DFT results

r2SCAN predicts that cubic AlGaAu (No. 216) has a C44 of 43.41 GPa, a Poisson's ratio (Voigt–Reuss–Hill average) of 0.369, a polycrystalline P-wave velocity of 4.160 km s⁻¹, a speed of sound (shear waves, polycrystal) of 1.893 km s⁻¹ and a Debye temperature derived from elastic moduli of 240.9 K.
PBEsol predicts that fluorite-type Sn2Pt has a C44 of 23.46 GPa, a Poisson's ratio (Voigt–Reuss–Hill average) of 0.369, a polycrystalline P-wave velocity of 3.616 km s⁻¹, a speed of sound (shear waves, polycrystal) of 1.647 km s⁻¹ and a Debye temperature derived from elastic moduli of 193.4 K.
PET-OMat-S (machine-learned potential) predicts that WCoGe (P-62m) has a C44 of 107.0 GPa, a Poisson's ratio (Voigt–Reuss–Hill average) of 0.318, a polycrystalline P-wave velocity of 5.228 km s⁻¹, a speed of sound (shear waves, polycrystal) of 2.700 km s⁻¹ and a Debye temperature derived from elastic moduli of 377.8 K.
PET-MAD-S 1.6 (machine-learned potential) predicts that trigonal Mg6S4SeTe (No. 156) has a C44 of 16.63 GPa, a Poisson's ratio (Voigt–Reuss–Hill average) of 0.335, a polycrystalline P-wave velocity of 5.359 km s⁻¹, a speed of sound (shear waves, polycrystal) of 2.672 km s⁻¹ and a Debye temperature derived from elastic moduli of 305.6 K.
PET-OMat-S+D3(BJ) (machine-learned potential) predicts that trigonal HfSSe (No. 156) has a C44 of 15.12 GPa and a Poisson's ratio (Voigt–Reuss–Hill average) of 0.215.
LDA predicts that NaCl-type ZrAs has a C44 of 39.31 GPa.
MACE-MPA-0 (machine-learned potential) gives rhombohedral Nb3TaCP3 (No. 160) a C44 of 49.65 GPa.
PET-OMat-S (machine-learned potential) predicts that rhombohedral Co3SeSi2S (No. 160) has a C44 of 88.20 GPa.
GFN1-xTB (tight binding) gives trigonal Ga4PAs2Sb (No. 156) a C44 of 22.07 GPa, a Poisson's ratio (Voigt–Reuss–Hill average) of 0.303, a hardness (Vickers, empirical estimate) of 4.032 GPa, a polycrystalline P-wave velocity of 4.404 km s⁻¹, a speed of sound (shear waves, polycrystal) of 2.342 km s⁻¹ and a Debye temperature derived from elastic moduli of 267.2 K.
MACE-MPA-0 (machine-learned potential) predicts that trigonal Ga2InYO6 (No. 164) has a C44 of 98.14 GPa, a Poisson's ratio (Voigt–Reuss–Hill average) of 0.312, a polycrystalline P-wave velocity of 6.566 km s⁻¹, a speed of sound (shear waves, polycrystal) of 3.429 km s⁻¹ and a Debye temperature derived from elastic moduli of 493.7 K.
MEAM (force field) gives tetragonal Ni6CoMn (No. 123) a C44 of 109.9 GPa, a Poisson's ratio (Voigt–Reuss–Hill average) of 0.308, a polycrystalline P-wave velocity of 5.827 km s⁻¹, a speed of sound (shear waves, polycrystal) of 3.070 km s⁻¹ and a Debye temperature derived from elastic moduli of 457.7 K.
PET-OMAD-S (machine-learned potential) gives trigonal SnGe2SeTe2 (No. 156) a C44 of 35.67 GPa, a Poisson's ratio (Voigt–Reuss–Hill average) of 0.235, a polycrystalline P-wave velocity of 3.415 km s⁻¹, a speed of sound (shear waves, polycrystal) of 2.010 km s⁻¹ and a Debye temperature derived from elastic moduli of 223.1 K.
PET-OMat-S+D3(BJ) (machine-learned potential) gives InBPAs (R3m) a C44 of 40.94 GPa, a Poisson's ratio (Voigt–Reuss–Hill average) of 0.262, a hardness (Vickers, empirical estimate) of 6.581 GPa, a polycrystalline P-wave velocity of 5.202 km s⁻¹, a speed of sound (shear waves, polycrystal) of 2.955 km s⁻¹ and a Debye temperature derived from elastic moduli of 364.9 K.
MACE-MPA-0 (machine-learned potential) gives trigonal V2HfO6 (No. 164) a C44 of 132.9 GPa, a Poisson's ratio (Voigt–Reuss–Hill average) of 0.356, a polycrystalline P-wave velocity of 7.015 km s⁻¹, a speed of sound (shear waves, polycrystal) of 3.317 km s⁻¹ and a Debye temperature derived from elastic moduli of 518.3 K.
PET-MAD-S 1.6 (machine-learned potential) predicts that rhombohedral MgGeN2 (No. 160) has a C44 of 65.63 GPa, a Poisson's ratio (Voigt–Reuss–Hill average) of 0.250, a polycrystalline P-wave velocity of 7.527 km s⁻¹, a speed of sound (shear waves, polycrystal) of 4.347 km s⁻¹ and a Debye temperature derived from elastic moduli of 628.7 K.
MACE-MPA-0 (machine-learned potential) predicts that tetragonal Ru2LaRbO6 (No. 123) has a C44 of 63.99 GPa, a Poisson's ratio (Voigt–Reuss–Hill average) of 0.350, a polycrystalline P-wave velocity of 6.082 km s⁻¹, a speed of sound (shear waves, polycrystal) of 2.918 km s⁻¹ and a Debye temperature derived from elastic moduli of 416.6 K.
LDA gives α-cristobalite-like CO2 (No. 92) a C44 of 207.1 GPa.
MACE-MPA-0 (machine-learned potential) gives hexagonal Al3Li2La (No. 191) a C44 of 46.21 GPa, a Poisson's ratio (Voigt–Reuss–Hill average) of 0.201, a polycrystalline P-wave velocity of 5.710 km s⁻¹, a speed of sound (shear waves, polycrystal) of 3.493 km s⁻¹ and a Debye temperature derived from elastic moduli of 427.2 K.
As measured, GaP (F-43m) has a Poisson's ratio of 0.31 (single crystal), a Knoop hardness of 9.45 GPa (25 g load, varies by ±1550 MPa with indenter orientation), a longitudinal speed of sound of 6.32 km/s (298 K), a transverse speed of sound of 3.75 km/s and a Debye temperature of 446 K (300 K). GFN1-xTB (tight binding) predicts that GaP (R-3m) has a C44 of 33.74 GPa, a Poisson's ratio (Voigt–Reuss–Hill average) of 0.265, a hardness (Vickers, empirical estimate) of 5.019 GPa, a polycrystalline P-wave velocity of 5.412 km s⁻¹, a speed of sound (shear waves, polycrystal) of 3.060 km s⁻¹ and a Debye temperature derived from elastic moduli of 353.5 K.
In experiments on Cu (Fm-3m), the Poisson's ratio is 0.33 (polycrystal, cast), the longitudinal speed of sound is 4.76 km/s (293 K, ultrasonic) and the transverse speed of sound is 2.33 km/s (polycrystal). In experiments on Cu (fcc, Fm-3m), the Debye temperature is 315 K. PET-OMat-S (machine-learned potential) predicts that hcp Cu has a C44 of 40.97 GPa, a Poisson's ratio (Voigt–Reuss–Hill average) of 0.349, a polycrystalline P-wave velocity of 4.810 km s⁻¹, a speed of sound (shear waves, polycrystal) of 2.319 km s⁻¹ and a Debye temperature derived from elastic moduli of 340.8 K.
GFN1-xTB (tight binding) predicts that trigonal ordered Sn0.375Si0.625 (No. 156) has a C44 of 12.04 GPa.
MACE-MPA-0 (machine-learned potential) gives Ba3HfSnO7 (I4mm) a C44 of 53.16 GPa, a Poisson's ratio (Voigt–Reuss–Hill average) of 0.270, a polycrystalline P-wave velocity of 5.363 km s⁻¹, a speed of sound (shear waves, polycrystal) of 3.010 km s⁻¹ and a Debye temperature derived from elastic moduli of 394.9 K.
PET-OMat-S (machine-learned potential) predicts that rhombohedral Al4InAs3Sb2 (No. 160) has a C44 of 27.25 GPa.
MACE-MPA-0 (machine-learned potential) predicts that tetragonal Pt2Co3Fe5 (No. 123) has a C44 of 119.7 GPa, a Poisson's ratio (Voigt–Reuss–Hill average) of 0.317, a polycrystalline P-wave velocity of 5.301 km s⁻¹, a speed of sound (shear waves, polycrystal) of 2.745 km s⁻¹ and a Debye temperature derived from elastic moduli of 392.6 K.